* Sn3PtTe8 [P-3m1]: PET-MAD-S 1.6 (machine-learned potential) (remark: doubtful: it relaxed to a cell whose proportions differ from the given one's by over 8%) volume 31.7 Å³ per atom
* Hg4ZnTe5 [I-4m2]: Stillinger-Weber (force field) volume 32.5 Å³ per atom
* Si8Ge6SnC [Cm]: GGA-PBEsol volume 20.4 Å³ per atom
* ordered Sn0.5Si0.5O2 [I41md]: rigid-ion Morse (force field) volume 10.2 Å³ per atom
* MoAl5 [P6322]: GGA-PBEsol volume 15.2 Å³ per atom [expt.: volume 15.43 Å³/atom (diffraction)]
* CdZn4Te3Se2 [Cm]: PET-OMat-S (machine-learned potential) volume 28.4 Å³ per atom
* ZnSnTe2 [P4/mmm]: GGA-PBEsol volume 27.0 Å³ per atom
* ordered Cd0.5Zn0.5O [Cmmm]: MACE-MPA-0 (machine-learned potential) volume 15.3 Å³ per atom